Compound, Space group, Case, Theory, Remark, Result, experiment
Mg4ZrSnO8, P2/m, -, r²SCAN, -, calculated maximum gap around the Fermi energy 4.281 eV; calculated energy gap between occupied and unoccupied states 4.281 eV, -
NiAl2, P21/m, "(010) surface, 5.6 Å film", optB88-vdW, -, density of states within about 0.2 eV of the Fermi energy 0.586 states/eV per atom, -
CoPd3Ni2 (100) surface, C2/m, 6.4 Å film, EAM (force field), -, surface energy per unit area 1.49 J/m^2, -
PtNiGeSi, P4mm, -, PBE, -, lattice parameter a 3.371 Å; cell parameter along the c axis 4.999 Å; ρ 10.36 g cm⁻³; mean nearest-neighbour (NN) spacing 2.459 Å; closest atom–atom distance 2.434 Å, -
NiCu, P4/nmm, "neutral Ni vacancy, 32-atom cell", PBEsol, doubtful, cell spin magnetic moment 5.878 μB, -
ordered In0.5Ga0.5Se0.5Te0.5, P3m1, "free-standing 2D crystal, 2 layers", LDA, doubtful, E_vac − E_VBM 4.79 eV, -
LaCrGe3, P63/mmc, -, PBE, -, density of states within about 0.4 eV of the Fermi energy 0.398 states/eV per atom; spin polarization ratio near the Fermi energy -15.86 %; maximum site-projected spin moment 1.473 μB, "ordered moment 1.22 μB (hexagonal BaNiO3-type, for Cr, neutron diffraction)"
ordered Li2HfMo0.5W0.5O6, C2, -, PBE, doubtful: the cell and its end members may not have kept one structure, formation energy referenced to the C2 phases of Li2HfMoO6 and Li2HfWO6 0.037 meV/atom, -
ordered Hf0.25Zr0.25Ti0.5N (100) surface, I4/mmm, 11.0 Å film, SevenNet-l3i5 (machine-learned potential), -, surface energy per unit area 1.42 J/m^2, -
Al3Nb3N8, Pm, -, SevenNet-l3i5 (machine-learned potential), -, Debye temperature from elastic constants 448.1 K, -
cinnabar-type CdTe, P3221, "(10-10) surface, 9.3 Å film", SevenNet-l3i5 (machine-learned potential), -, surface energy per unit area 0.23 J/m^2, -
GaAlAs2, Cm, "(010) surface, 8.0 Å film", PET-MAD-S 1.6 (machine-learned potential), -, surface energy per unit area 0.76 J/m^2, -